HSE06@PBE run on ordered Hf0.5Zr0.5O2 in Pmmn, No. 59, (010)-oriented surface, slab thickness = 7.2 Å finished: ionization energy = 7.17 eV
PBEsol run on AlIn2Ga3As6 in P31m, No. 157, (10-10)-oriented surface, slab thickness = 18.4 Å finished: ionization energy = 4.88 eV
PBEsol run on ordered In0.8Al0.2As in R3m, No. 160, (11-20)-oriented surface, slab thickness = 6.4 Å finished: ionization energy = 5.03 eV
HSE06 run on thorite (thorium orthosilicate), (100)-oriented surface, slab thickness = 10.7 Å finished: ionization energy = 7.93 eV
PBE run on wurtzite ZnO in P63mc, (10-10) surface, 8.5 Å film finished: ionization energy = 5.83 eV; vs experiment: ionisation energy = 7.82 eV ((10-10) face)
SCAN run on HfRe2S3Se3, sheet (remark: doubtful) finished: ionization energy = 5.31 eV
PBE+D3(BJ) run on SnSSe in C2/m, sheet, 1 layer finished: ionization energy = 6.13 eV
HSE06 run on ScAlN2 in P3m1, (11-20) surface, 8.3 Å film finished: ionization energy = 4.95 eV